First-principles data

## Pd$_6$S$_6$Se$_2$V (space group R3)
r2SCAN meta-GGA results
remark: the magnetic order is undecided
site magnetic moment (max.): 1.14 Bohr magnetons
saturation magnetization: 0.04 T
magnetic energy difference ΔE = E$_{other}$ − E$_{FM}$ (lowest-energy other order): 0.0 meV per magnetic atom

## Re2FeB (space group P63/mmc)
r2SCAN meta-GGA results
site magnetic moment (max.): 2.71 Bohr magnetons
saturation magnetization: 0.00 T
Fermi-level spin polarization magnitude: 0.00 %
magnetic energy difference ΔE = E$_{other}$ − E$_{FM}$ (lowest-energy other order): -142 meV per magnetic atom

## Ga$_2$Mn$_3$Ni$_7$Sc$_6$ (space group C2/m)
r2SCAN meta-GGA results
remark: the magnetic order is undecided
site magnetic moment (max.): 3.11 Bohr magnetons
saturation magnetization: 0.00 T
Fermi-level spin polarization magnitude: 0.00 %
magnetic energy difference ΔE = E$_{other}$ − E$_{FM}$ (lowest-energy other order): -166 meV per magnetic atom

## Co$_3$Mg$_3$Sc$_2$ (space group P2$_1$/m)
r2SCAN meta-GGA results
remark: the magnetic order is undecided
site magnetic moment (max.): 1.74 Bohr magnetons
saturation magnetization: 0.28 T
Fermi-level spin polarization magnitude: 24 %
magnetic energy difference ΔE = E$_{other}$ − E$_{FM}$ (lowest-energy other order): 0.0 meV per magnetic atom

## Fe$_6$Pd (space group C2/m)
r2SCAN meta-GGA results
site magnetic moment (max.): 2.96 Bohr magnetons
saturation magnetization: 2.32 T
Fermi-level spin polarization magnitude: 41 %
magnetic energy difference ΔE = E$_{other}$ − E$_{FM}$ (lowest-energy other order): 126 meV per magnetic atom

## MnPd$_4$Pt$_4$ (space group I4/mmm)
r2SCAN meta-GGA results
site magnetic moment (max.): 4.08 Bohr magnetons
saturation magnetization: 0.56 T
Fermi-level spin polarization magnitude: 9 %
magnetic energy difference ΔE = E$_{other}$ − E$_{FM}$ (lowest-energy other order): 15 meV per magnetic atom

## Al$_2$IrO$_5$ (space group C2/c)
r2SCAN meta-GGA results
site magnetic moment (max.): 0.41 Bohr magnetons
saturation magnetization: 0.00 T
magnetic energy difference ΔE = E$_{other}$ − E$_{FM}$ (lowest-energy other order): -44 meV per magnetic atom

## CsFeO$_2$ (space group P2$_1$)
r2SCAN meta-GGA results
site magnetic moment (max.): 3.56 Bohr magnetons
saturation magnetization: 0.00 T
magnetic energy difference ΔE = E$_{other}$ − E$_{FM}$ (lowest-energy other order): -435 meV per magnetic atom
observed: CsFeO2 (Pbca): ordered moment = 3.9 μB (for Fe, neutron powder diffraction)

## NiS$_5$Zn$_3$ (space group Cm)
r2SCAN+rVV10 results
site magnetic moment (max.): 1.26 Bohr magnetons
saturation magnetization: 0.00 T
Fermi-level spin polarization magnitude: 0.00 %
magnetic energy difference ΔE = E$_{other}$ − E$_{FM}$ (lowest-energy other order): -126 meV per magnetic atom

## Mn$_2$NbRh$_3$ (space group P$\bar{6}$m2)
r2SCAN meta-GGA results
site magnetic moment (max.): 3.84 Bohr magnetons
saturation magnetization: 0.00 T
Fermi-level spin polarization magnitude: 0.00 %
magnetic energy difference ΔE = E$_{other}$ − E$_{FM}$ (lowest-energy other order): -230 meV per magnetic atom

## CoFe$_3$HfIn$_3$O$_{12}$ (space group P6$_3$mc)
r2SCAN+U results
remark: the magnetic order is undecided
site magnetic moment (max.): 3.83 Bohr magnetons
saturation magnetization: 0.00 T

## SrMoFe (space group Cmcm)
r2SCAN meta-GGA results
site magnetic moment (max.): 2.90 Bohr magnetons
saturation magnetization: 0.00 T
Fermi-level spin polarization magnitude: 0.00 %
magnetic energy difference ΔE = E$_{other}$ − E$_{FM}$ (lowest-energy other order): -7 meV per magnetic atom